| crystal | symmetry | case | theory | remark | result | experiment |
|---|---|---|---|---|---|---|
| Li2Pd2PtSN8 | C2/m | - | PBE | - | density of states within about 0.4 eV of the Fermi level 0.569 states/eV per atom | - |
| Pb2NbTiO6 | P4/mmm | (110) plane strained biaxially by +3.6% | LDA | - | mean in-plane stress, positive in tension 9.921 GPa | - |
| hexagonal chromium disilicide | - | - | GW (G₀W₀@PBE) | - | calculated band gap 0.5 eV | band gap = 0.3 eV (300 K) |
| spinel GeFe2O4 | - | magnetic ordering: ferromagnetic | PBE+U | - | largest spin moment on one atom 3.602 μB | GeFe2O4 (Fd-3m): ordered moment = 4.05 μB (for Fe, the largest amplitude of a modulated moment, at 1.8 K, by neutron diffraction, on a powder) |
| WVGe2Si2 | P4mm | - | r2SCAN | - | density 8.704 g/cm³; mean distance to the nearest neighbour 2.585 Å; lattice constant a 3.230 Å; lattice constant c 7.977 Å; mean distance from the V site to its 10 nearest neighbours 2.617 Å | - |
| Zr3Se4S2 | - | two-dimensional crystal | PBEsol | - | mean distance to the nearest neighbour 2.600 Å; height between the outermost atoms 3.202 Å; lattice constant a 6.406 Å; lattice constant b 11.09 Å; mean distance from the Zr site to its 6 nearest neighbours 2.631 Å | - |
| Mn2SeO6 | P4_2/mnm | - | PBE+U | - | lattice constant a 4.695 Å; lattice constant c 8.728 Å | - |
| CsRbSiBrI5 | Imm2 | +2.4% biaxial strain in (001), no Poisson relaxation | PBEsol | doubtful | hole mass (harmonic mean over directions) 0.875 m_e | - |
| emplectite CuBiS2 | - | (001) plane strained biaxially by +2.4% | PBEsol+U | - | hole mass (harmonic mean over directions) 3.590 m_e | - |
| CoPtCu2 | Cmmm | using the CoNiCu2 cell parameters | LDA | - | net moment 0.4 μB/atom | - |
| HfSnO4 | Cmmm | -1% strain applied along the [010] axis | PET-MAD-S 1.6 (machine-learned potential) | - | lowest optical phonon at the zone centre (negative if imaginary) 116.0 cm⁻¹ | - |
| ZrSiO4 | P2 | - | PBE | - | calculated band gap 4.6 eV | ZrSiO4 (I41/amd): band gap = 7.1 eV (estimate from synchrotron-excited luminescence spectra) |
| ordered In0.5Al0.5P | P-4m2 | -1.5% biaxial strain in (001), no Poisson relaxation | PBEsol0 | - | calculated band gap 2.8 eV | In0.5Al0.5P (alloy, F-43m): smallest direct gap = 2.69 eV (film, 5 K) |
| MoSe2 | - | sheet, +2.4% uniaxial strain in its plane, at right angles to a shortest lattice vector | LDA | - | ionization energy 5.4 eV | - |
| ordered KCl0.5Br0.5 | C2/m | [100], [010] shear strain component = +4.5% | PBEsol | - | mean distance to the nearest neighbour 3.115 Å; shortest distance from K to its first shell of neighbours 3.075 Å; longest distance from K to its first shell of neighbours 3.322 Å | - |
| Ba2YGaS5 | Cmc21 | - | PBEsol | - | volume 25 Å³/atom | - |
| MoReSe4 | P-6m2 | - | optB88-vdW | - | density of states within about 0.2 eV of the Fermi level 0.557 states/eV per atom | - |
| spinel CdCr2S4 | Fd-3m | - | LDA+U | - | net moment 0.9 μB/atom | saturation moment per atom = 0.8286 μB (single crystal, 4.5 K, SQUID magnetometry at 1 T) |
| Pt6Si5 | P21/m | -3% uniaxial strain along [010] | PET-MAD-S 1.6 (machine-learned potential) | - | volume 15 Å³/atom | - |
| TaMo | Cmmm | - | r2SCAN | - | density of states within about 0.2 eV of the Fermi level 0.701 states/eV per atom; mean Fermi velocity 6.665 10⁵ m/s | - |
| CuLi2Sb | Fm-3m | using the NaLi2Sb cell parameters | r2SCAN | without LO-TO splitting | top optical phonon 250 cm-1 | - |
| Bi2Sb2S3Te3 | Cm | - | PBE | doubtful: the gap is so narrow that the bands may be crossed or inverted | calculated smallest direct gap 0.106 eV | - |
| Al4N3P | Pm | - | PBE | - | lowest optical phonon at the zone centre (negative if imaginary) 156.3 cm⁻¹ | - |
| hafnium(IV) selenide | I4_1/amd | - | HSE06@PBE | - | calculated smallest direct gap 1.371 eV | HfSe2 (1T, P-3m1): smallest direct gap = 2.02 eV (reflectivity) |